DFT results

Cd5OSe4 (space group I-4m2, no. 119) by r2SCAN → hole mass (harmonic mean over directions) 0.238 m_e, shear modulus (Hill average) 14.64 GPa, Young's modulus (Hill average) 40.55 GPa, elastic constant C11 90.47 GPa, elastic constant C12 44.66 GPa
Cu3AsS3Se (space group Cm, no. 8) by MACE-MPA-0 (machine-learned potential) → volume 19.4 Å³/atom
Ta5WCo4 (space group P4/mmm, no. 123) by r2SCAN → energy of formation 0.02 eV/atom
HfPt2SSe5 (space group Cm, no. 8) by PET-OMAD-S+D3(BJ) (machine-learned potential) (remark: doubtful: it relaxed to a cell whose proportions differ from the given one's by over 8%) → bulk modulus 55 GPa
LaAl2Si2 (space group P-3m1) by WC → density of states within about 0.2 eV of the Fermi level 0.396 states/eV per atom
C3H6N10O3 (space group P1), at 2 GPa by HSE06+D3(BJ) → volume 8.7 Å³/atom; vs experiment: C3H6N10O3 (P1) at ambient pressure: volume = 9.53 Å³/atom (296 K, diffraction)
AuCu3-type UPb3 (space group Pm-3m) by PBEsol (remark: not the ground state) → elastic constant C12 63.00 GPa, elastic constant C44 31.17 GPa, largest spin moment on one atom 2.336 μB, Poisson's ratio (Hill average) 0.411; vs experiment: ordered moment = 1.7 μB (for U, roughly)
Ga3AlPAs3 (space group P3m1) by r2SCAN → computed band gap 1.28 eV
TiHf2S6 (space group P-31m, no. 162) by r2SCAN+rVV10 → computed band gap 0.83 eV
magnesium tungstate (space group I4_1/a, no. 88) by HSE06 → computed smallest direct gap 4.468 eV; vs experiment: MgWO4 (wolframite, P2/c): band gap = 4.06 eV (direct, optical absorption)
C20H12N4NiS8 (space group P-1, no. 2) by HISS → net moment 0.04 μB/atom
La3RuSn (space group Pm-3m, no. 221) by optPBE-vdW → density of states within about 0.2 eV of the Fermi level 0.599 states/eV per atom, shear modulus (Hill average) 25.34 GPa, Young's modulus (Hill average) 65.40 GPa, elastic constant C11 92.89 GPa, elastic constant C12 31.63 GPa, elastic constant C44 22.32 GPa
KRb3Li4Te4 (space group I4mm, no. 107), -1% biaxial strain in the (001) plane by LDA → mean electron mass 0.23 m_e
Au2ZnSiSe4 (space group Pmn21), -1% uniaxial strain along [001] by MACE-MPA-0+D3(BJ) (machine-learned potential) → energy relative to the unstrained cell 0.369 meV/atom, uniaxial stress, positive in tension -0.518 GPa
MgSnSe2 (space group P4/mmm, no. 123) by r2SCAN → energy of formation -0.84 eV/atom
Cu2V2Se3S3 (space group Pm) by vdW-DF3-opt2 → density of states within about 0.2 eV of the Fermi level 0.586 states/eV per atom
orthorhombic molybdenum hexafluoride, -0.75% uniaxial strain along [001] by r2SCAN+D3(BJ) (remark: doubtful: the pseudopotential, basis or grid may have caused an error) → volume 13.4 Å³/atom; vs experiment: unstrained MoF6 (Pnma): volume = 14.21 Å³/atom (diffraction)
CaSn2Se3 (space group P-3m1, no. 164) by SevenNet-0 (machine-learned potential) → energy of formation -0.94 eV/atom
Fe7Ge (space group Fm-3m, no. 225), on the lattice of Ni7Ge by PBEsol+DMFT → largest lasting moment of a d shell in the paramagnet 1.033 μB, largest instantaneous moment of a d shell 2.033 μB, mass enhancement of the quasiparticles 2.529
EuSrTi2O6 (space group I-42m, no. 121), -0.75% biaxial strain in the (001) plane by PBEsol → net moment 0.68 μB/atom
MgZn2O3 (space group I-4m2, no. 119) by GW (G0W0 from PBEsol) → computed smallest direct gap 2.990 eV; vs experiment: MgZn2O3 (alloy, P63mc): band gap = 3.99 eV (film, optical transmission)
MnAl2 (space group P4/mmm, no. 123) by LDA → net moment 0.24 μB/atom
Bi2In2Te3S3 (space group Pm, no. 6) by PET-MAD-S 1.6+D3(BJ) (machine-learned potential) → energy of formation -0.47 eV/atom
carbon disulfide (space group Pbcn, no. 60) by EV93 → computed band gap 3.23 eV